According to PBEsol+U, Ni4TiSiO8 (space group #216) (on the lattice of Ni4TiGeO8) has a net magnetization of 0.6 μ_B/atom.
According to GFN1-xTB (tight binding), a sheet of AlB3N2P2 has a calculated band gap of 1.4 eV.
According to DFT-PBEsol, ordered BaCuP0.5Sb0.5 (space group #187) (+2% biaxial strain in the (0001) plane, other dimensions held) has an avg. in-plane stress (+ = tension) of 2.594 GPa.
According to HSE06@PBE, ZnO (space group F-43m) (+2% biaxial strain in the (111) plane) has a calculated band gap of 2.2 eV. As measured, unstrained ZnO (zinc blende, F-43m) has a band gap of 3.27 eV.
At the LDA (VWN) level, In3Al (space group P-6m2) shows a near-Fermi-level density of states (DOS, window half-width ≈ 0.2 eV) of 0.464 states/eV per atom.
At the PBE+D3(BJ) level, CdAsTe3 (space group #12) (-3% biaxial strain in the (001) plane) (remark: doubtful) shows an energy difference ΔE with respect to the unstrained lattice of 11.28 meV atom⁻¹.
According to DFT-PBE, V2MnCoP2 (space group #160) has a Voigt–Reuss–Hill shear modulus of 101.9 GPa, a Young's modulus E in the Hill approximation of 262.3 GPa, a C11 of 347.0 GPa, a C12 of 138.3 GPa, a C13 of 129.0 GPa and a C33 of 358.5 GPa.
According to rigid-ion Morse (force field), Sr3ZrTi2O9 (space group #164) (+3% uniaxial strain along [0001]) has a V/N of 13 A^3/atom.
At the DFT-PBEsol level, Ta2Nb2WC5 (space group R-3m) (remark: doubtful: the k-mesh, or the interpolation on it, may be too coarse) shows a near-Fermi-level density of states (DOS, window half-width ≈ 0.2 eV) of 0.368 states/eV per atom.
According to DFT-PBEsol, TiWSi4 (space group Amm2) (-3.6% uniaxial strain along [001], other dimensions held) has a calculated band gap of 0.0 eV.
At the PET-OMat-S (machine-learned potential) level, cubic BAs (space group #216) (-1.6% biaxial strain in the (001) plane) (remark: without LO-TO splitting) shows a top zone-centre optical mode of 703 cm-1. As measured, unstrained BAs (zinc blende, F-43m) has a highest zone-centre phonon of 697.7 cm⁻¹ (single crystal, Raman spectroscopy).
According to DFT-PBEsol, ZrHfGeN (space group #160) (-1.5% uniaxial strain along [0001]) has a V/N of 15 A^3/atom.
At the rSCAN level, ZrTi2Si2Ge (space group Cmmm) shows a near-Fermi-level density of states (DOS, window half-width ≈ 0.2 eV) of 0.501 states/eV per atom.
According to DFT-PBEsol, Al4P2BiSb (space group #25) (-2.4% uniaxial strain along [010]) has an a of 4.136 angstrom, a lattice parameter b of 8.068 angstrom, a c-axis length of 5.932 angstrom, a ρ_calc of 4.199 g/cm^3, a ⟨dNN⟩ of 2.470 angstrom and a minimum distance from Bi to its nearest neighbors of 2.662 angstrom.
At the PET-OMAD-S+D3(BJ) (machine-learned potential) level, 4H-SiC (-1.5% biaxial strain in the (0001) plane) shows a V/N of 10 A^3/atom. In experiments on unstrained SiC (R3m), the volume is 10.35 Å³/atom (diffraction).
According to DFT-PBE, Ge2Sb2Te5 (space group #8) has an a of 13.64 angstrom, a lattice parameter b of 6.104 angstrom, a c-axis length of 9.627 angstrom, a ρ_calc of 5.931 g/cm^3, a ⟨dNN⟩ of 2.847 angstrom and a conventional-cell β of 134.2 °. Measurements on Ge2Sb2Te5 (trigonal, P-3m1) find a density of 6.441 g/cm³ (X-ray density).
At the DFT-PBEsol level, ordered In0.5Al0.5GaO3 (space group #146) shows a formation energy per atom of -2.1 eV per atom.
According to r2SCAN+D4, ordered In0.25Ga0.25Al0.5Sb (space group #25) (at 3 GPa) has a me* of 0.15 mₑ.
At the DFT-PBEsol level, FeCo3PdNi3 (space group P-4m2) (+2.4% uniaxial strain along [001]) shows a net magnetization of 1.2 μ_B/atom.
At the DFT-PBEsol level, SbTaC2 (space group #186) (on the lattice of SbVC2) shows a calculated band gap of 0.0 eV.
According to optB86b-vdW, Ni2In-type Cu2In has a near-Fermi-level density of states (DOS, window half-width ≈ 0.2 eV) of 0.195 states/eV per atom.
At the DFT (LDA) level, ordered Hf0.5Zr0.5As2 (space group #31) (-3% biaxial strain in the (100) plane) shows a distance from zirconium to the furthest atom in its first coordination sphere of 2.846 angstrom and a strain perpendicular to the (100) plane of 2.623 %.
At the DFT-PBE level, L10 NiAu (spins alternating (100) planes) shows a V/N of 14 A^3/atom.
At the DFT-PBEsol level, rock-salt TiN (space group Fm-3m) (-1% uniaxial strain along [001]) shows a V/N of 9 A^3/atom. In experiments on unstrained TiN (Fm-3m), the volume is 9.51 Å³/atom (diffraction).
According to DFT-PBEsol, TiWN2 (space group #166) (at 3 GPa) has a near-Fermi-level density of states (DOS, window half-width ≈ 0.2 eV) of 0.503 states/eV per atom and a mean Fermi speed of 6.344 10⁵ m/s.
At the DFT (LDA) level, an atomically thin sheet of GeSSe (remark: doubtful) shows an electron work function of 5.6 eV.
According to DFT-PBE, Ta2NbAl9 (space group #12) has a calculated band gap of 0.0 eV.
At the SevenNet-0 (machine-learned potential) level, Au2O3F (space group #166) shows a softest optical mode frequency at q = 0 (negative if unstable) of -147.6 cm-1.
At the DFT-PBE level, Ti3Pt2CuAl6 (space group #44) (+2% biaxial strain in the (010) plane) shows a near-Fermi-level density of states (DOS, window half-width ≈ 0.4 eV) of 0.526 states/eV per atom.
According to GW (G0W0@LDA), antifluorite Rb2S (space group Fm-3m) (-3% biaxial strain in the (001) plane, other dimensions held) has a calculated band gap of 3.6 eV.
At the PET-OMat-S (machine-learned potential) level, PdAu7 (space group #225) shows a softest optical mode frequency at q = 0 (negative if unstable) of 55.31 cm-1.
According to DFT-PBEsol, HfZrTi2O8 (space group C222) has a distance from oxygen to the furthest atom in its first coordination sphere of 2.160 angstrom.